Simulation summary

At the HSE06 level, hexagonal molybdenum selenide MoSe$_{3}$ (space group P6$_{3}$22, #182) shows a lowest optical-branch frequency at the BZ center (negative for an imaginary mode) of -147.4 cm^-1.
At the PBEsol level, rhombohedral ordered HgSe$_{0.4}$Te$_{0.6}$ (space group R3m, #160) (in the unit cell of Cd$_{5}$Se$_{2}$Te$_{3}$) shows a lowest optical-branch frequency at the BZ center (negative for an imaginary mode) of 15.35 cm^-1.
At the EAM (force field) level, γ-TiCu (space group P4/nmm, #129) (+3% equibiaxial strain in (110), other strain components zero) shows a lowest optical-branch frequency at the BZ center (negative for an imaginary mode) of 142.2 cm^-1.
At the MACE-MPA-0 (machine-learned potential) level, Ta2W3Mn (space group R-3m) shows a lowest optical-branch frequency at the BZ center (negative for an imaginary mode) of 95.03 cm^-1.
According to PBEsol, hexagonal CrSi$_{2}$ ((0001) biaxial strain, ε = -1%) has a lowest optical-branch frequency at the BZ center (negative for an imaginary mode) of 207.5 cm^-1, an isotropic average of the lattice thermal conductivity tensor at room temperature of 28.64 W/m·K, a phonon thermal conductivity κ$_{ph}$ in the plane normal to c at room temperature of 27.06 W/m·K, a lattice contribution to the c-axis thermal conductivity at room temperature of 31.82 W/m·K and an orientation-averaged phonon thermal conductivity at room temperature for isotopically pure material of 30.54 W/m·K. Measurements on unstrained CrSi2 (P6222) find a thermal conductivity of 10.6 W/(m K) (293 K), a thermal conductivity of 10.5 W/(m K) (single crystal, in the basal plane, 300 K, less the electrons' part) and a thermal conductivity of 14.5 W/(m K) (single crystal, along c, 300 K, less the electrons' part).
At the HSEsol+SOC level, tetragonal cesium zinc fluoride Cs$_{2}$ZnF$_{4}$ (space group I4/mmm, #139) shows a lowest optical-branch frequency at the BZ center (negative for an imaginary mode) of 62.97 cm^-1.
According to r2SCAN, monoclinic lead sulfide Pb$_{6}$S$_{5}$ (space group C2/m, #12) ((001) biaxial strain, ε = -1%) has a lowest optical-branch frequency at the BZ center (negative for an imaginary mode) of -58.31 cm^-1.
According to PBEsol, tetragonal Ti-Ag compound Ti$_{2}$Ag (space group I4/mmm, #139) has a lowest optical-branch frequency at the BZ center (negative for an imaginary mode) of 130.7 cm^-1.
According to r2SCAN, tetragonal yttrium lutetium mercury oxide YLuHgO$_{2}$ (space group I4mm, #107) (in the unit cell of YLuAgO$_{2}$) has a lowest optical-branch frequency at the BZ center (negative for an imaginary mode) of 67.86 cm^-1.
According to PBEsol, RbTlTeSe4 (space group Cm) has a lowest optical-branch frequency at the BZ center (negative for an imaginary mode) of 30.60 cm^-1.
At the GFN1-xTB (tight binding) level, hexagonal BN ([11$\bar{2}$0]–[0001] shear strain: +1.2%) shows a lowest optical-branch frequency at the BZ center (negative for an imaginary mode) of 10.69 cm^-1.
At the r2SCAN level, trigonal TiSi$_{2}$C$_{3}$ (space group P3m1, #156) (at 5 GPa) shows a lowest optical-branch frequency at the BZ center (negative for an imaginary mode) of 55.58 cm^-1, an isotropic average of the lattice thermal conductivity tensor at room temperature of 83.63 W/m·K, a phonon thermal conductivity κ$_{ph}$ in the plane normal to c at room temperature of 116.2 W/m·K and an orientation-averaged phonon thermal conductivity at room temperature for isotopically pure material of 93.33 W/m·K.
At the LDA level, BeCu2Br4 (space group I-42m) shows a lowest optical-branch frequency at the BZ center (negative for an imaginary mode) of 55.65 cm^-1.
According to r2SCAN, cubic barium iron indium oxide Ba$_{2}$FeInO$_{6}$ (space group Fm$\bar{3}$m, #225) (remark: not the ground state) has a lowest optical-branch frequency at the BZ center (negative for an imaginary mode) of 127.0 cm^-1.
At the PBEsol level, rhombohedral Li$_{2}$NbAsO$_{6}$ (space group R$\bar{3}$, #148) shows a lowest optical-branch frequency at the BZ center (negative for an imaginary mode) of 85.95 cm^-1, a direction-averaged optical dielectric constant of 5.288, a directionally averaged long-wavelength refractive index of 2.300 and a double refraction (n$_{e}$ − n$_{o}$) of 0.026.
According to MACE-MPA-0 (machine-learned potential), rhombohedral indium chromium oxide InCrO$_{2}$ (space group R$\bar{3}$m, #166) (+1.5% equibiaxial strain in (11$\bar{2}$0), other strain components zero) has a lowest optical-branch frequency at the BZ center (negative for an imaginary mode) of -47.59 cm^-1.